## neptunium tetrabromide (I41/amd), +0.75% equibiaxial strain in (100)
DFT-HSE06 results
largest spin moment on one atom: 3.183 μB

## RuPt6Ni (P4/mmm), on the lattice of RuIr6Ni
DFT-PBEsol results
remark: doubtful
largest spin moment on one atom: 0.354 μB

## hafnium vanadium oxide (HfVO4) (C2/m)
MGGAC results
largest spin moment on one atom: 1.026 μB

## barium manganese selenide (Ba2MnSe4) (Fmmm), -1% axial strain in the [100] direction
DFT-PBEsol results
remark: not the ground state
largest spin moment on one atom: 2.938 μB
energy relative to the unstrained cell: 0.386 meV/atom
uniaxial stress, positive in tension: -0.607 GPa

## indium iron gallium fluoride (InFeGaF6) (C2), AFM ↑↑↓↓
DFT-r2SCAN results
largest spin moment on one atom: 3.465 μB
energy relative to the parallel start: -0.04 meV per Fe atom

## CrAs2Se6 (R3)
HSEsol results
largest spin moment on one atom: 3.020 μB

## FeMoS4Cl (P4/nmm)
vdW-DF2 results
largest spin moment on one atom: 3.029 μB

## PuNTe (P4/nmm), ε_biax = +3% in the (001) plane, all other strains zero
HSE12 results
largest spin moment on one atom: 3.735 μB

## chromium tin oxide (CrSn2O6) (P42/mnm), -2.4% axial strain in the [110] direction
DFT-r2SCAN results
largest spin moment on one atom: 2.086 μB
median energy of the optical transitions: 5.060 eV
energy relative to the unstrained cell: 8.652 meV/atom
uniaxial stress, positive in tension: -10.03 GPa

## silver samarium selenide (AgSmSe2) (R-3m)
r²SCAN+SOC results
largest spin moment on one atom: 5.116 μB

## zirconium chromium antimonide (ZrCrSb) (Pnma)
PBEsol+SOC results
largest spin moment on one atom: 2.800 μB
largest orbital moment on one atom, in size: 0.003 μB

## CrMn2I6 (C2/m), +1% biaxial strain in the (001) plane
rev-vdW-DF2 results
largest spin moment on one atom: 4.337 μB
energy relative to the unstrained cell: 1.115 meV/atom
mean in-plane stress, positive in tension: 0.565 GPa

## O3-lithium chromium oxide, ferromagnetic configuration
DFT-r2SCAN results
largest spin moment on one atom: 2.865 μB
observed: LiCrO2 (R-3m): ordered moment 2.68 μB (for Cr, neutron diffraction)

## C5H10N2NiO8 (P-1), 4 GPa
r²SCAN+rVV10+SOC results
largest spin moment on one atom: 1.684 μB
largest orbital moment on one atom, in size: 0.078 μB

## Ba2CoZnO2S2 (P3m1), +3.6% biaxial strain in the (0001) plane
LDA+U results
largest spin moment on one atom: 2.615 μB

## C14H8Fe2N6O4S4 (P-1), 2 GPa
LDA+U results
largest spin moment on one atom: 3.030 μB